Within DFT (r2SCAN), Al1 Ge1 Mn2 (I4mm, #107) (uniaxial strain ∥ [110]: +2%) is found to have a volume per atom of 13.5 Å³ per atom.
Measurements on FePd3 (Pm-3m) at ambient pressure find a saturation moment per atom of 1.1 μB (magnetic induction). Within WC, L12 FePd3 (under an applied pressure of 10 GPa) is found to have a net magnetization of 1.08 μ_B/atom.
Within hybrid DFT (HSE06), BeMn3S4 (Cm) is found to have a largest single-site spin moment (m_max) of 4.393 Bohr magnetons.
Cd4 Hg1 S1 Se4 (R3m, #160) (-0.8% (0001) biaxial strain) was studied in DFT (r2SCAN), where its volume per atom equals 28.0 Å³ per atom.
Cu3 Mo1 (Pmmm, #47) was studied in PET-OMat-S (machine-learned potential), where its E_f equals 0.22 eV/atom.
Cu2 S3 Si1 (Cmc2_1, #36) was studied in DFT (LDA), where its volume per atom equals 16.7 Å³ per atom.
H6 Ir1 Na1 Zn1 (F-43m, #216) was studied in DFT (r2SCAN), where its volumetric mass density equals 6.316 g/cc, its mean nearest-neighbour distance equals 1.813 Å, its lattice parameter along the a axis equals 6.705 Å and its average of the 12 shortest interatomic distances from the Zn site equals 2.371 Å.
Co8 N1 (Fm-3m, #225) was studied in DFT (r2SCAN), where its E_f equals 0.06 eV/atom.
Within DFT-PBEsol, Al4 Fe1 Ni3 (P4/mmm, #123) is found to have an E_f of -0.60 eV/atom.
Within DFT (r2SCAN), TaRhPt2 (P4/mmm) is found to have an elastic stiffness c13 of 218.4 GPa, an elastic stiffness c33 of 426.2 GPa, an elastic stiffness c44 of 165.3 GPa, a Poisson's ratio (Voigt–Reuss–Hill average) of 0.295, a longitudinal wave velocity of the polycrystalline aggregate of 5.071 km s⁻¹ and a transverse acoustic velocity vT in polycrystalline form of 2.734 km s⁻¹.
BeLi2Br4 (I-42m) was studied in DFT-PBEsol (remark: without LO-TO splitting), where its top zone-centre optical mode equals 491 cm^-1.
RhAg2 (I4/mmm) was studied in PET-OMat-S (machine-learned potential), where its volume per atom equals 16.5 Å³ per atom.
Within vdW-DF2, Cl6 Na2 Th1 (P-31m, #162) is found to have an orientationally averaged effective hole mass (harmonic average) of 1.611 m₀, a Hill shear modulus of 6.78 GPa, an aggregate Young's modulus Y (VRH) of 17.52 GPa, an elastic stiffness c11 of 31.49 GPa, an elastic stiffness c12 of 10.97 GPa and an elastic stiffness c13 of 6.66 GPa.
Within BLYP, zinc-blende BP (F-43m) (+1% uniaxial strain along [110]) is found to have a strain energy of 1.327 meV atom⁻¹ and a σ (uniaxial, tension positive) of 3.481 GPa.
Within DFT-PBEsol, Sc4C2SbTe (P-6m2) is found to have an elastic stiffness c33 of 191.7 GPa, an elastic stiffness c44 of 67.88 GPa, a Poisson's ratio (Voigt–Reuss–Hill average) of 0.246, a longitudinal wave velocity of the polycrystalline aggregate of 6.029 km s⁻¹, a transverse acoustic velocity vT in polycrystalline form of 3.498 km s⁻¹ and a ΘD (elastic) of 444.8 K.
TaNiGa (F-43m) (-2% biaxial strain in the (001) plane) was studied in optB88-vdW, where its strain energy equals 12.00 meV atom⁻¹ and its mean in-plane stress σ∥ (positive = tensile) equals -6.213 GPa.
Within DFT-PBEsol, Ge1 O4 Ti1 (I-4m2, #119) is found to have a highest zone-center phonon frequency of the computed cell of 809.9 cm^-1 and an energy of mixing ΔE_mix (reference states: TiO2 and GeO2, both in space group I41/amd) of 10.16 meV atom⁻¹.
Within optB86b-vdW, Y3NiCu2Al3 (P-62m) (remark: doubtful: it includes the strain energy of another functional's geometry) is found to have an E_f of -0.54 eV/atom.
Cu1 Pd2 (I4/mmm, #139) was studied in DFT (r2SCAN), where its volume per atom equals 13.8 Å³ per atom.
Sr2PdCuP2 (P-6m2) was studied in DFT-PBEsol, where its E_f equals -0.95 eV/atom.
YScCu2Ge2 (P3m1) was studied in DFT (LDA), where its E_f equals -0.75 eV/atom.
Ba2 O7 Ta2 (Imma, #74) (same cell size and shape as Ba2Bi2O7) was studied in hybrid DFT (HSE06), where its mean nearest-neighbour distance equals 2.124 Å and its average of the 6 shortest interatomic distances from the Ta site equals 2.049 Å.
In experiments on unstrained GaNbO4 (C2), the volume is 12.59 Å³/atom (diffraction). Within N12, gallium niobate (GaNbO4) (F-43m, #216) (uniaxial strain ∥ [110]: -0.75%) is found to have a volume per atom of 24.5 Å³ per atom.
Within DFT-PBEsol, CsKPdGe2 (P-6m2) (remark: without LO-TO splitting) is found to have a top zone-centre optical mode of 391 cm^-1.
Within hybrid DFT (HSE06), Cd2MgS2Te (Imm2) is found to have a calculated VBM–CBM gap of 1.73 eV.
MgCdZn2S4 (Amm2) was studied in PET-OMAD-S (machine-learned potential), where its lowest optical-branch frequency at the BZ center (negative for an imaginary mode) equals 29.37 cm^-1, its mean phonon thermal conductivity κph at a temperature of 300 K equals 6.161 W/(m·K) and its mean phonon thermal conductivity κph at 300 K, excluding phonon-isotope scattering equals 6.318 W/(m·K).
When AgIn2 (I4/mcm) at ambient pressure is measured, the volume is 22.17 Å³/atom (diffraction). φ-AgIn2 (under an applied pressure of 0.5 GPa) was studied in vdW-DF-cx, where its volume per atom equals 21.8 Å³ per atom.
Within optB88-vdW, Al3 Au2 Hf1 Ir1 Ti2 (Amm2, #38) is found to have an E_f of -0.68 eV/atom.
Cs3Au2Br (P4/mmm) was studied in DFT (r2SCAN), where its one-third of the trace of the high-frequency dielectric tensor equals 4.125, its direction-averaged n(0) equals 2.031 and its birefringence Δn (ne − no) equals -0.069.
Within DFT (r2SCAN), Ge5 Pb1 (Cm, #8) is found to have a calculated VBM–CBM gap of 0.00 eV.
Within r2SCANh, Cd2 Se5 Zn3 (R3m, #160) is found to have a calculated smallest valence-to-conduction band gap at the same k-point of 1.804 eV.
Within DFT (r2SCAN), O3 Ti5 Zr1 (P31m, #157) is found to have a volumetric mass density of 5.449 g/cc, a mean nearest-neighbour distance of 2.127 Å, a lattice parameter along the a axis of 5.214 Å, a unit cell dimension c of 4.900 Å, a mean nearest-neighbour (NN) distance of titanium for a coordination number of 3 of 2.165 Å and a mean nearest-neighbour (NN) distance of zirconium for a coordination number of 3 of 2.234 Å.